ordered Hf0.5Zr0.5Pd2 (F-43m, No. 216), constrained to the HfZrNi4 lattice | HSEsol | calculated energy band gap 0.00 eV
ordered Sc0.75Al0.25N (Pm-3m, No. 221) | rSCAN | calculated energy band gap 0.79 eV
TiV2Ga3 (Cmmm), +2.4% uniaxial strain along [010], other dimensions held | hybrid DFT (HSE06) | calculated energy band gap 0.00 eV
Sn3Si2Ge4C3 (Cm, No. 8) | DFT (PBEsol) | calculated energy band gap 0.00 eV
MgZrRu4 (F-43m, No. 216) | r2SCAN+D3(BJ)-ATM | calculated energy band gap 0.00 eV
orthorhombic Ag3Sn, +2% (001) biaxial strain | DFT (PBEsol) | calculated energy band gap 0.00 eV; vs experiment: unstrained Ag3Sn (Pmmn): band gap 0 eV (a metal, no gap)
NbNiPt (C2/c, No. 15), +3% (001) biaxial strain | HSEsol | calculated energy band gap 0.00 eV
CaMgPb (Pnma, No. 62) | hybrid DFT (HSE06) | calculated energy band gap 0.00 eV
Nb4Rh4Sn3Sb (P-43m), +1% biaxial strain in the (111) plane, other dimensions held | HSE03 | calculated energy band gap 0.00 eV
AgNCO (P2_1/m, No. 11) | DFT (r2SCAN) | calculated energy band gap 3.36 eV
MgCuZn (Pm, No. 6) | WC | calculated energy band gap 0.00 eV
1T-silicon ditelluride, +1.2% (0001) biaxial strain | hybrid DFT (HSE06) | calculated energy band gap 0.00 eV
MgTi5Al2 (Cmmm, No. 65) | PBEsol+DMFT | calculated energy band gap 0.00 eV
PbTe2 (I4/mcm, No. 140), +6.75% shear deformation between [110] and [001] | DFT (PBEsol) | calculated energy band gap 0.00 eV
CdZnSSe (Cm) | DFT (r2SCAN) | calculated energy band gap 1.47 eV; vs experiment: Cd0.5Zn0.5S0.5Se0.5 (wurtzite, P63mc): band gap 2.43 eV (film, 300 K, optical transmission)
AgCu8 (I4/mmm, No. 139), +0.8% (001) biaxial strain | hybrid DFT (HSE06) | calculated energy band gap 0.00 eV